{"compound": "ordered Mg0.2Zn0.8Se", "space_group": "I-4m2, #119", "method": "PBEsol", "lowest optical phonon frequency at Γ (imaginary shown as negative) [cm^-1]": 45.77}
{"compound": "Ta4BN", "space_group": "I-4m2, #119", "method": "r2SCAN", "theoretical density [g/cc]": 14.69, "nearest-neighbor distance averaged over all atoms [angstrom]": 2.126, "unit cell dimension a [angstrom]": 4.439, "unit-cell parameter c [angstrom]": 8.594, "mean bond length between the B site and its 6 nearest neighbours [angstrom]": 2.201}
{"compound": "LaYBi2", "space_group": "R-3m, #166", "system": "+0.5% biaxial strain in the (10-10) plane", "method": "HSE06", "average volume per atom [Å3/atom]": 34.1}
{"compound": "HfNbCSb", "space_group": "P6_3mc, #186", "method": "PBEsol", "lowest optical phonon frequency at Γ (imaginary shown as negative) [cm^-1]": 75.15, "ρph(300 K) in the ab plane [μΩ cm]": 20.44, "phonon-limited electrical resistivity ρc at room temperature [μΩ cm]": 23.65, "λep": 0.287, "electronic mean free path ℓ at room temperature [nm]": 10.51}
{"compound": "Nb3B4", "space_group": "Immm, #71", "method": "MACE-MPA-0 (machine-learned potential)", "lowest optical phonon frequency at Γ (imaginary shown as negative) [cm^-1]": 194.8}
{"compound": "ordered Sc0.25In0.25Al0.5N", "space_group": "R3m, #160", "method": "LDA", "hole conductivity effective mass (directional harmonic mean) [m₀]": 0.703}
{"compound": "SrFe2O6", "space_group": "P-31m, #162", "method": "HSE06", "remark": "not the ground state", "average volume per atom [Å3/atom]": 12.4}
{"compound": "PbSnSSe", "space_group": "P2_1/m, #11", "method": "PBEsol", "incompressibility [GPa]": 56}
{"compound": "Sr2RuBO6", "space_group": "Fm-3m, #225", "method": "r2SCAN", "remark": "not the ground state", "magnetization M [μB per atom]": 0.30}
{"compound": "NbOI2", "space_group": "C2/m, #12", "method": "r2SCAN+rVV10", "calculated bandgap energy [eV]": 0.93, "experiment": "NbOI2 (C2): optical gap 1.74 eV (nanostructure, 100 nm, optical absorption)"}
{"compound": "Lu2AsTe", "space_group": "R-3m", "method": "PET-MAD-S 1.6 (machine-learned potential)", "c44 [GPa]": 63.38, "Hill-averaged Poisson ratio": 0.253, "polycrystalline longitudinal sound velocity [km/s]": 3.882, "aggregate shear-wave velocity VS [km/s]": 2.232, "Debye temperature from elastic wave velocities [K]": 253.0}
{"compound": "LaScZn2", "space_group": "Fm-3m", "method": "PET-OMAD-S (machine-learned potential)", "incompressibility [GPa]": 61}
{"compound": "Ag4Pt2GaGe", "space_group": "P-6m2, #187", "method": "r2SCAN", "formation energy [eV/atom]": -0.14}
{"compound": "MgRh2In", "space_group": "Fm-3m", "method": "r2SCAN", "average volume per atom [Å3/atom]": 15.6}
{"compound": "NaIn2SbTe2", "space_group": "I-4m2", "method": "PET-OMAD-S (machine-learned potential)", "lowest optical phonon frequency at Γ (imaginary shown as negative) [cm^-1]": 31.86}
{"compound": "fluorite-type PtAl2", "method": "HSE12s", "average volume per atom [Å3/atom]": 17.1, "experiment": "volume 17.20 Å³/atom (diffraction)"}
{"compound": "Ta2Nb2CN", "space_group": "P3m1", "system": "-2% biaxial strain in the (0001) plane", "method": "PBEsol", "average volume per atom [Å3/atom]": 13.2}
{"compound": "KAuGe2", "space_group": "P4/mmm, #123", "method": "HSE06", "average volume per atom [Å3/atom]": 45.2}
{"compound": "TiAgZnSn", "space_group": "P4mm", "method": "LAK", "average volume per atom [Å3/atom]": 19.2}
{"compound": "ordered Mg0.4Zn0.6S0.8Te0.2", "space_group": "R3m, #160", "method": "PBEsol", "Voigt–Reuss–Hill shear modulus [GPa]": 17.28, "VRH Young's modulus [GPa]": 47.35, "c11 [GPa]": 94.41, "c12 [GPa]": 45.29, "c13 [GPa]": 37.51, "c33 [GPa]": 117.8}
{"compound": "Ta3MoO6", "space_group": "R3, #146", "method": "PBEsol", "average volume per atom [Å3/atom]": 11.1}
{"compound": "NbRu2", "space_group": "P-6m2, #187", "method": "vdW-DF3-opt2", "average volume per atom [Å3/atom]": 14.9}
{"compound": "Rb3Bi3Te2SSe3", "space_group": "Cm, #8", "method": "PBEsol", "incompressibility [GPa]": 32}
{"compound": "ordered GaP0.8As0.2", "space_group": "Imm2, #44", "system": "on the lattice of Al5P4As", "method": "r2SCAN", "nearest-neighbor distance averaged over all atoms [angstrom]": 2.375, "mean bond length between the Ga site and its 4 nearest neighbours [angstrom]": 2.387}
{"compound": "Sb2S2Te", "space_group": "R-3m, #166", "method": "rev-vdW-DF2", "effective mass of electrons [m₀]": 0.14}
{"compound": "RuAl2", "space_group": "I4/mmm, #139", "method": "PBEsol+DMFT", "highest long-lived on-site d-electron moment in the paramagnetic (PM) phase [μB]": 0.000, "highest instantaneous on-site magnetic moment of the d electrons [μB]": 1.383, "quasiparticle mass renormalization": 1.097}
{"compound": "HfGeN2O", "space_group": "I4mm, #107", "method": "HSE06", "calculated lowest direct bandgap [eV]": 2.135}
{"compound": "ordered Mg0.5Zn0.5", "space_group": "Cmmm, #65", "method": "r2SCAN", "unit cell dimension a [angstrom]": 6.493, "cell parameter along the b axis [angstrom]": 7.032, "unit-cell parameter c [angstrom]": 3.051, "theoretical density [g/cc]": 4.276, "nearest-neighbor distance averaged over all atoms [angstrom]": 2.746}
{"compound": "ordered Ba0.25Sr0.75Si0.25Ge0.75", "space_group": "Pmm2, #25", "method": "HSE06", "formation energy [eV/atom]": -0.60}
{"compound": "CaScZn4", "space_group": "F-43m, #216", "method": "PBEsol", "lowest optical phonon frequency at Γ (imaginary shown as negative) [cm^-1]": 109.8, "λep": 0.350, "electronic mean free path ℓ at room temperature [nm]": 6.845}
{"compound": "Ba3GeO5", "space_group": "P-43m, #215", "method": "r2SCAN", "unit cell dimension a [angstrom]": 5.570, "theoretical density [g/cc]": 5.427, "nearest-neighbor distance averaged over all atoms [angstrom]": 2.188, "avg. NN distance (O) [angstrom]": 1.968, "experiment": "Ba3GeO5 (tetragonal): density 5.79 g/cm³"}
{"compound": "Ba3SrBe2As4", "space_group": "Cm", "method": "r2SCAN", "average volume per atom [Å3/atom]": 29.6}